Within the learned potential PET-MAD, at its own relaxed structure and not DFT's, HP1-silicon(IV) sulfide (space group P21/c) is found to have a volume in a learned potential, at its own relaxed structure of 24.36 Å³ per atom, a formation energy in a learned potential, at its own relaxed structures of -0.747 eV per atom and an energy above rivals in a learned potential, at its own relaxed structures of 11 meV per atom. In the lab, SiS2 (I-42d) shows a volume of 21.34 Å³/atom (diffraction). In the lab, SiS2 (Ibam) shows a formation enthalpy of -0.8658 eV/atom (298 K).